According to r²SCAN+rVV10, CsPb10ScHfO24 in Cm has a volume of 16.6 Å³ per atom.
At the r2SCAN meta-GGA level, Hf3WC4 in R-3m shows a volume of 11.9 Å³ per atom.
At the r2SCAN meta-GGA level, Ti3NbC3N in Pm-3m shows a volume of 10.3 Å³ per atom.
At the r2SCAN meta-GGA level, Na13Nb4O17 in P-1 shows a volume of 12.1 Å³ per atom.
According to r²SCAN+rVV10, CsHf8N10 in R3m has a volume of 14.4 Å³ per atom.
According to r2SCAN meta-GGA, Nb10O23 in P-1 has a volume of 13.8 Å³ per atom.
At the r²SCANh level, Sc6WN8 in Fm-3m shows a volume of 11.8 Å³ per atom.
At the r²SCAN+rVV10 level, Ag2MgSiTe4 in I-42m shows a volume of 30.8 Å³ per atom.
At the r²SCAN0 level, Sr16AuZr7O32 in P-1 shows a volume of 15.1 Å³ per atom.
At the r2SCAN meta-GGA level, ordered CuSe0.5S0.5 in I-42d shows a volume of 18.6 Å³ per atom.
According to r2SCAN meta-GGA, orthorhombic SrTcO3 has a volume of 12.4 Å³ per atom.
At the r2SCAN meta-GGA level, Ba2YAgO3Te in P4/nmm shows a volume of 21.5 Å³ per atom.
At the r2SCAN meta-GGA level, NiIrAs2Se2 in P21 shows a volume of 17.3 Å³ per atom.
At the r2SCAN meta-GGA level, ordered Hf0.5Ti0.5O2 in P2/c (nonmagnetic calculation) shows a volume of 11.1 Å³ per atom.
When NiAl (Pm-3m) is measured, the volume is 11.96 Å³/atom (diffraction). At the r2SCAN meta-GGA level, beta-nickel monoaluminide shows a volume of 11.7 Å³ per atom.
According to HSE06 hybrid DFT, Se6S in C2 has a volume of 34.4 Å³ per atom.
Experiment gives AlPS4 (P222) a volume of 23.99 Å³/atom (diffraction). At the HSE06 hybrid DFT level, AlPS4 (aluminum thiophosphate) in I-4 shows a volume of 23.1 Å³ per atom.
At the HSE06 hybrid DFT level, ordered Ga0.5Al0.5P in P-4m2 shows a volume of 20.5 Å³ per atom.
At the r2SCAN meta-GGA level, YGe2 in Cmcm shows a volume of 21.5 Å³ per atom.
According to HSE06+D3, HgInAlS4 in I-4 has a volume of 22.8 Å³ per atom.
At the r2SCAN meta-GGA level, Sr4Ca6(O2)(PO4)6 in P-1 shows a volume of 13.0 Å³ per atom.
At the r²SCAN+rVV10 level, Rb2GdScO4 in Pbcn shows a volume of 15.9 Å³ per atom.
In experiments on Ti8O15 (P-1), the volume is 10.52 Å³/atom (diffraction). According to r2SCAN meta-GGA, Ti8O15 in C2/m has a volume of 11.2 Å³ per atom.
At the rev-vdW-DF2 level, Ru11HClO47 in P1 shows a volume of 15.7 Å³ per atom.
According to r2SCAN meta-GGA, LiSrNi in P-62m has a volume of 22.6 Å³ per atom.
At the r2SCAN meta-GGA level, Ti8Ir4PtAu3Zn2 in Cmmm shows a volume of 15.6 Å³ per atom.
At the r2SCAN meta-GGA level, Rh2AlGe2 in P-3m1 shows a volume of 15.6 Å³ per atom.
At the r2SCAN meta-GGA level, BaPd2Sn in Pnma shows a volume of 25.2 Å³ per atom.
At the HSE06 hybrid DFT level, Zn12ScZrTi4O7N11 in Pc shows a volume of 12.3 Å³ per atom.
At the r2SCAN meta-GGA level, Bi15CuTi15MoO56 in C2 shows a volume of 12.9 Å³ per atom.
Experiment gives GeS (Pnma) a volume of 20.54 Å³/atom (diffraction). According to r²SCAN+rVV10, GeS in Pm has a volume of 20.9 Å³ per atom.
At the r²SCAN+rVV10 level, K19BaO(CN2)8F3 in C2 shows a volume of 17.9 Å³ per atom.